When hexagonal Fe6BSi2 [#189] (+3% biaxial strain in the (0001) plane, other dimensions held) is calculated with DFT-PBEsol, the N(E) within ~0.2 eV of EF is 0.571 states/eV per atom, the spin polarization near the Fermi level is -38.92 %, the highest spin magnetic moment among all atomic sites is 2.223 Bohr magnetons, the strain energy is 29.52 meV per atom and the mean in-plane stress (negative in compression) is 14.06 GPa. We ran r2SCAN+rVV10 on trigonal ordered Hf0.2Ti0.8Se2 [#164] (on the lattice of HfSn4Se10) and found that its calculated direct gap Eg,dir is 0.273 eV. We ran rev-vdW-DF2 on rhombohedral ordered Hf0.75Zr0.25S2 [#166] (+2.4% uniaxial strain along [1-100]) and found that its mean atomic volume is 23.0 Å³/atom. We ran HISS on trigonal Ni2PtFe6 [#164] (remark: doubtful: it relaxed to a cell whose proportions differ from the given one's by over 8%) and found that its net magnetization is 2.30 μB/atom. When Ti3MoAl2 [Cmmm] (+3% biaxial strain in the (100) plane) is calculated with PET-MAD-S 1.6 (machine-learned potential), the strain energy is 20.12 meV per atom and the mean in-plane stress (negative in compression) is 6.348 GPa. We ran WC on rhombohedral ordered Mg0.25Hg0.5Zn0.25S [#160] and found that its me* is 0.09 mₑ. When cubic Cu7Sb [#225] is calculated with GFN1-xTB (tight binding) (remark: without LO-TO splitting), the highest optical phonon frequency at Γ is 199 1/cm. We ran DFT-HSE06 on tetragonal AlRhMo2 [#123] (on the lattice of Mo2RhCo) and found that its Debye characteristic temperature from elastic data is 518.3 K. When ScPbIO6 [P312] is calculated with mBJ, the median energy of optical excitations is 8.840 eV. We ran DFT-r2SCAN on monoclinic ordered Zn0.5Cd0.5GePAs [#5] (+1.5% shear strain between [010] and [100]) and found that its calculated direct gap Eg,dir is 0.805 eV. When tetragonal Zn3Se2Te [#119] (+3% uniaxial strain along [100]) is calculated with HSE06+BSE, the median energy of optical excitations is 4.733 eV. When monoclinic V5MnB8 [#5] (-1% biaxial strain in the (100) plane) is calculated with DFT-r2SCAN (remark: doubtful), the highest spin magnetic moment among all atomic sites is 2.196 Bohr magnetons. When rhombohedral TiLa2SrO6 [#148] (on the lattice of SrLa2SnO6) is calculated with RS-DDH, the calculated Eg is 5.03 eV. When Co4Ni [Immm] (-0.8% biaxial strain in the (100) plane) is calculated with DFT-r2SCAN, the a-axis lattice constant is 2.477 Å, the b is 3.482 Å, the c lattice constant is 12.28 Å, the density ρ is 9.233 g cm⁻³, the mean nearest-neighbour distance is 2.446 Å and the shortest center-to-vertex distance in the Co coordination polyhedron is 2.444 Å. When K4NiO4 [C2/m] (on the lattice of Rb4NiO4) is calculated with DFT-HSE06, the highest spin magnetic moment among all atomic sites is 1.033 Bohr magnetons. When monoclinic TiSeO5 [#15] is calculated with DFT-r2SCAN, the direction-averaged hole mass mh (harmonic mean) is 1.685 mₑ. When monoclinic InIrBa2O6 [#12] is calculated with MACE-MPA-0 (machine-learned potential) (remark: without LO-TO splitting), the highest optical phonon frequency at Γ is 676 1/cm. We ran DFT-r2SCAN on orthorhombic Ni5PtFeMn [#38] (on the lattice of MnFeCoNi5) and found that its B0 is 271 GPa. We ran DFT-PBEsol on tetragonal ordered Mg0.4Cd0.2Zn0.4Te [#119] and found that its calculated Eg is 1.33 eV. We ran SevenNet-l3i5 (machine-learned potential) on Li2AuSb [F-43m] (-0.75% uniaxial strain along [110]) and found that its strain energy is 0.042 meV per atom and its uniaxial stress (tension positive) is -0.109 GPa. When hexagonal MoHf4N3 [#194] is calculated with DFT-HSE06, the calculated Eg is 0.00 eV. We ran DFT-r2SCAN on hexagonal zinc sulfide [#186] (+0.75% uniaxial strain along [1-100]) and found that its a-axis lattice constant is 3.829 Å, its c lattice constant is 49.70 Å, its density ρ is 4.124 g cm⁻³, its mean nearest-neighbour distance is 2.334 Å, its shortest center-to-vertex distance in the S coordination polyhedron is 2.333 Å and its distance from sulfur to the furthest atom in its first coordination sphere is 2.342 Å. Measurements on unstrained ZnS (16-layer polytype, P63mc) find a = 3.82, c = 50.08 Å (diffraction). Measurements on unstrained ZnS (phase not stated) find a density of 4 g/cm³ (pigment). When tetragonal ZrBa2S2Te2 [#139] is calculated with PBE0-1/3, the calculated Eg is 1.71 eV. When Rh3ReAs4 [Pm] (+1% biaxial strain in the (001) plane) is calculated with DFT-PBEsol, the N(E) within ~0.2 eV of EF is 0.569 states/eV per atom, the strain energy is 2.617 meV per atom and the mean in-plane stress (negative in compression) is 2.550 GPa.